Computed values

rSCAN gives Pb₃F₅Cl (space group Cmc2₁, No. 36) (at 4.5 GPa) (remark: doubtful) an electron effective mass of 0.91 m_e. GW (G0W0@PBEsol) gives cubic Cs₃Sb (space group Fm-3m, No. 225) (+2.4% uniaxial strain along [110]) a calculated band gap of 1.58 eV. Experiment gives unstrained Cs3Sb (DO3, Fm-3m) a band gap of 1.6 eV. PBE gives PbSiC₂ (space group I-42d, No. 122) (on the lattice of SnSiC2) a mean distance to the nearest neighbour of 1.965 Å and a mean distance from the Pb site to its 4 nearest neighbours of 2.250 Å. spline MEAM (force field) gives hexagonal diamond Si (space group P63/mmc) (remark: without LO-TO splitting) a highest zone-center phonon of 505 cm-1. In the lab, it shows a highest zone-centre phonon of 516 cm⁻¹ (4-layer polytype, powder, Raman at room temperature). rev-vdW-DF2 gives MoReS₄ (space group P-6m2, No. 187) (at 2 GPa) a volume of 17.0 Å³/atom. LDA gives CdSn₅O₆ (space group Cmm2, No. 35) a formation energy of -1.31 eV/atom. PET-OMAD-S (machine-learned potential) gives Sr2Pt2Cd (space group Immm) (+2.25% shear strain between [100] and [010]) an energy relative to the unstrained cell of 1.384 meV/atom and a shear stress of 0.836 GPa. rigid-ion Morse (force field) gives alpha-PbO2-type SnO2 (space group Pbcn) a volume of 11.8 Å³/atom. When SnO2 (P42/mnm) is measured, the volume is 11.92 Å³/atom (diffraction). PBE+U predicts that NiAl4O7 (space group Cmcm) has a magnetic moment of 0.17 μB/atom. PBE predicts that MnFe₂CoNi₈ (space group C2/m, No. 12) (+2% uniaxial strain along [100], other dimensions held) has a calculated band gap of 0.00 eV. PET-OMat-S (machine-learned potential) gives wurtzite GaN (space group P63mc) (+2% uniaxial strain along [1-100], other dimensions held) a lowest optical phonon at the zone centre (negative if imaginary) of 146.9 cm⁻¹. AM05 predicts that CsCl-type FeAl has a magnetic moment of 0.33 μB/atom. PBEsol gives MgZrBi₂ (space group R-3m, No. 166) a volume of 26.8 Å³/atom. PBE predicts that Al₃Ga₃As₄Sb₂ (space group Cm, No. 8) has a formation energy of -0.31 eV/atom. r2SCAN predicts that Mo2SiGe3 (space group Pm) (at 5 GPa) has a calculated band gap of 0.00 eV. PBEsol gives SrTiO₃ (space group P6₃/mmc, No. 194) (+2% uniaxial strain along [1-100]) a volume of 12.2 Å³/atom. In the lab, unstrained SrTiO3 (Pm-3m) shows a volume of 11.91 Å³/atom (diffraction).